Simulation summary

* tetragonal PdNiGe in #129, +3% biaxial strain in the (001) plane, other dimensions held: PBE N(E) within ~0.2 eV of EF 0.205 states/eV per atom, ΔE vs. the undeformed cell 24.01 meV atom⁻¹, mean in-plane stress σ∥ (positive = tensile) 8.528 GPa
* cubic VAg3 in #221, -0.5% uniaxial strain along [111]: LDA N(E) within ~0.2 eV of EF 0.772 states/eV per atom, ⟨vF⟩ 3.246 10⁵ m/s, spin polarisation in the vicinity of the Fermi level 32.35 %, maximum atom-resolved spin moment 2.622 μB
* tetragonal BaNbMnSb2 in #119, on the lattice of BaNbMnAs2: optB88-vdW N(E) within ~0.2 eV of EF 0.533 states/eV per atom, spin polarisation in the vicinity of the Fermi level -24.55 %, maximum atom-resolved spin moment 2.421 μB
* tetragonal CaHfAg2Sn4 in #123, -1.5% uniaxial strain along [110]: PBEsol N(E) within ~0.2 eV of EF 0.421 states/eV per atom, ΔE vs. the undeformed cell 1.684 meV atom⁻¹, uniaxial stress (tension positive) -1.549 GPa
* monoclinic Mn2Cu3 in #12: PW91 N(E) within ~0.2 eV of EF 0.742 states/eV per atom, spin polarisation in the vicinity of the Fermi level -23.00 %, maximum atom-resolved spin moment 2.933 μB
* B2 iron monoaluminide, +0.8% biaxial strain in the (001) plane: LDA N(E) within ~0.2 eV of EF 1.025 states/eV per atom, ⟨vF⟩ 3.283 10⁵ m/s, spin polarisation in the vicinity of the Fermi level -73.72 %, maximum atom-resolved spin moment 0.756 μB, ΔE vs. the undeformed cell 1.502 meV atom⁻¹, mean in-plane stress σ∥ (positive = tensile) 2.372 GPa [lab value: unstrained FeAl (Pm-3m): ordered moment = 0 μB (for Fe)]
* monoclinic Hf4PtZn in #12: LDA N(E) within ~0.2 eV of EF 0.638 states/eV per atom
* NiAgAl2 in R3m, -1.5% biaxial strain in the (0001) plane: r²SCAN N(E) within ~0.2 eV of EF 0.427 states/eV per atom, ⟨vF⟩ 5.676 10⁵ m/s